Computed values

formula	space group	system	theory	calculated energy band gap [eV]	measured
Re<sub>2</sub>HfS<sub>3</sub>Se<sub>2</sub>Te	Cm, no. 8	-1.6% biaxial strain in the (001) plane	r2SCAN+rVV10	0.49	-
GaNi<sub>2</sub>Ru	P4/mmm, no. 123	-	LDA	0.00	-
SnTiSSe<sub>3</sub>	Cm, no. 8	-	r2SCAN-L	0.00	-
WTa<sub>7</sub>	R-3m, no. 166	-	HSE06	0.00	-
YLaLi<sub>2</sub>S<sub>4</sub>	I-4m2, no. 119	on the lattice of Li2YLuS4	HSE06	2.75	-
C4H6N2Te4	P-1	at 1 GPa	r2SCAN+D3(BJ)	0.86	-
Li2MgCdBi2	P-4m2	-	HSE06	0.32	-
karrooite (magnesium dititanate)	-	-1.6% biaxial strain in the (010) plane	PBEsol	2.81	unstrained MgTi2O5 (pseudobrookite, Cmcm): band gap 3.4 eV
C<sub>14</sub>H<sub>12</sub>Cl<sub>6</sub>Si<sub>2</sub>	P-1, no. 2	+1.5% biaxial strain in the (001) plane	r2SCAN+D3(BJ)	4.45	-
Ga<sub>3</sub>InTi<sub>2</sub>Dy	Fmm2, no. 42	+5.4% shear strain between [001] and [010]	PBEsol	0.00	-
NaLaSn2O6	P4/mmm	-	r2SCAN	2.45	-
PtCr<sub>2</sub>WC	P4/mmm, no. 123	on the lattice of WCr2PtN	SCAN	0.00	-
Hf2VGe2	P4/mbm	-	SG4	0.00	-
Al<sub>4</sub>SnRhSc	P4/mmm, no. 123	-1% biaxial strain in the (100) plane	HSE06	0.00	-
AlLa<sub>2</sub>Si<sub>2</sub>	Immm, no. 71	-	PBEsol	0.00	-
C8H32N4O16P4	I-4	-	PBEsol+D3	5.63	-
1T-titanium(IV) telluride	P-3m1, no. 164	+1% uniaxial strain along [11-20]	r2SCAN+rVV10	0.00	unstrained TiTe2 (P-3m1): band gap 0 eV (metallic, no gap)
ZnHgMg<sub>2</sub>Te<sub>4</sub>	Pm, no. 6	-	AK13	1.48	-
LuGeTe4	Cmc21	at 1.5 GPa	rev-vdW-DF2	0.00	-
Ni<sub>5</sub>Mg	Cmmm, no. 65	-	PBEsol	0.00	-
C10H10F6IN2P	C2/m	-1.5% biaxial strain in the (100) plane, other dimensions held	HSE06+D3(BJ)	4.67	-
SnSi<sub>5</sub>N<sub>8</sub>	Pm, no. 6	-	HSE06	4.65	-
USiS	P4/nmm, no. 129	-	LDA (VWN)	0.00	-
In<sub>5</sub>SbTe<sub>9</sub>	P31m, no. 157	-	r2SCAN+D4	0.00	-